First-principles data

Within r2SCAN meta-GGA, Fe₄Co₃As (Im3̄m, cubic) is found to have a largest atomic moment of 2.80 μB, a magnetisation of 2.07 T, a size of the spin polarisation at Fermi level of 63 % and a lead of parallel spins over the best other order of 197 meV per magnetic atom.
Within r²SCAN+U, BaNi(TeO₃)₂ (P3̄, trigonal) is found to have a largest atomic moment of 1.73 μB, a magnetisation of 0.00 T and a lead of parallel spins over the best other order of -1 meV per magnetic atom.
NiOsS₄ (P2₁/c, monoclinic) was studied in r2SCAN meta-GGA, where its largest atomic moment equals 1.22 μB, its magnetisation equals 0.00 T and its lead of parallel spins over the best other order equals -84 meV per magnetic atom.
KCoCl₃ (Pnma, orthorhombic) was studied in r²SCAN+U+rVV10, where its largest atomic moment equals 2.65 μB, its magnetisation equals 0.00 T and its lead of parallel spins over the best other order equals -63 meV per magnetic atom.
KLuCo₂O₅ (P4/mmm, tetragonal) was studied in r²SCAN+U, where its largest atomic moment equals 2.71 μB, its magnetisation equals 0.00 T and its lead of parallel spins over the best other order equals -366 meV per magnetic atom.
calcium ferrite (Cmmm, orthorhombic) was studied in r²SCAN+U, where its largest atomic moment equals 3.72 μB, its magnetisation equals 0.00 T and its lead of parallel spins over the best other order equals -266 meV per magnetic atom. Experimentally, CaFe2O4 (Pnma) has an ordered moment of 4 μB (for Fe, 4.2 K).
Within r²SCAN+U+rVV10, Mn(HCO2)2 (P21/c) is found to have a largest atomic moment of 4.24 μB, a magnetisation of 0.00 T and a lead of parallel spins over the best other order of -9 meV per magnetic atom.
AgCrTeO₆ (P312, trigonal) was studied in DFT (PBE), where its largest atomic moment equals 1.04 μB, its magnetisation equals 0.10 T, its size of the spin polarisation at Fermi level equals 97 % and its lead of parallel spins over the best other order equals 10 meV per magnetic atom.
Within r²SCAN+U, LiNi2MnO4 (P1) is found to have a largest atomic moment of 3.46 μB, a magnetisation of 0.96 T and a lead of parallel spins over the best other order of -39 meV per magnetic atom.
rhombohedral lanthanum ferrite (R3̄c, rhombohedral) was studied in r²SCAN+rVV10, where its largest atomic moment equals 3.78 μB, its magnetisation equals 0.00 T and its lead of parallel spins over the best other order equals -333.9 meV per magnetic atom. When LaFeO3 (Pnma) is measured, the ordered moment is 3.77 μB (powder, for Fe, time-of-flight neutron diffraction). When LaFeO3 (orthoferrite (perovskite), Pnma) is measured, the saturation magnetisation is 0.00829 T (298 K, weak net moment of canted antiferromagnet).
LiCoF4 (Pnc2) was studied in PBE+U, where its largest atomic moment equals 3.00 μB, its magnetisation equals 0.00 T and its lead of parallel spins over the best other order equals -57 meV per magnetic atom. Experimentally, LiCoF4 (P21/c) has an ordered moment of 3.62 μB (for Co, at 2 K, by neutron diffraction, on a powder).
CuMnSeI (I2₁2₁2₁, orthorhombic) was studied in HSE06 hybrid DFT, where its largest atomic moment equals 4.37 μB, its magnetisation equals 0.00 T and its lead of parallel spins over the best other order equals -41 meV per magnetic atom.
CoHfO₃ (R3̄, rhombohedral) was studied in r²SCAN+U, where its largest atomic moment equals 2.62 μB, its magnetisation equals 0.00 T and its lead of parallel spins over the best other order equals -2 meV per magnetic atom.
Ti₃Ni₂Be₇ (R3̄m, rhombohedral) was studied in r2SCAN meta-GGA, where its largest atomic moment equals 0.87 μB, its magnetisation equals 0.28 T, its size of the spin polarisation at Fermi level equals 8 % and its lead of parallel spins over the best other order equals 29 meV per magnetic atom.
Within r²SCAN+U, RuVO2F6 (Pc) is found to have a largest atomic moment of 1.22 μB, a magnetisation of 0.00 T and a lead of parallel spins over the best other order of -287.5 meV per magnetic atom.
LiFe₄ScO₈ (R3m, rhombohedral) was studied in r2SCAN meta-GGA, where its largest atomic moment equals 3.84 μB, its magnetisation equals 0.77 T and its lead of parallel spins over the best other order equals -178 meV per magnetic atom.
Within r²SCAN+U, TlFe2O5 (P-1) (remark: the magnetic order is undecided) is found to have a largest atomic moment of 3.91 μB, a magnetisation of 0.51 T and a lead of parallel spins over the best other order of -87 meV per magnetic atom.
Within r²SCAN+U, Zn3Ni4O8 (R-3m) is found to have a largest atomic moment of 1.69 μB, a magnetisation of 0.00 T and a lead of parallel spins over the best other order of -7.7 meV per magnetic atom.
Within r2SCAN meta-GGA, Mn₄Co₄N (I4/mmm, tetragonal) is found to have a largest atomic moment of 2.88 μB, a magnetisation of 2.08 T, a size of the spin polarisation at Fermi level of 22 % and a lead of parallel spins over the best other order of 66 meV per magnetic atom.
Within r2SCAN meta-GGA, Mn₃BiSb₂ (P6₃/mmc, hexagonal) is found to have a largest atomic moment of 3.99 μB, a magnetisation of 0.99 T, a size of the spin polarisation at Fermi level of 5 % and a lead of parallel spins over the best other order of 73 meV per magnetic atom.
Within r2SCAN meta-GGA, Ho₃Hg (Pnma, orthorhombic) (remark: 4f moments left out) is found to have a largest atomic moment of 0.11 μB, a magnetisation of 0.08 T, a size of the spin polarisation at Fermi level of 21 % and a lead of parallel spins over the best other order of 6 meV per magnetic atom.
Within r²SCAN+U, cubic perovskite thallium manganese chloride is found to have a largest atomic moment of 4.45 μB, a magnetisation of 0.00 T and a lead of parallel spins over the best other order of -43 meV per magnetic atom. Experimentally, TlMnCl3 (phase not stated) has an ordered moment of 4.7 μB (for Mn, 77 K).
MgMnF4 (Pnc2) was studied in r²SCAN+U+rVV10, where its largest atomic moment equals 4.20 μB, its magnetisation equals 0.00 T and its lead of parallel spins over the best other order equals -9 meV per magnetic atom.
Within r2SCAN meta-GGA, Sc4MgZrSi4 (P4/m) is found to have a largest atomic moment of 0.25 μB, a magnetisation of 0.07 T, a size of the spin polarisation at Fermi level of 0.0 % and a lead of parallel spins over the best other order of 15 meV per magnetic atom.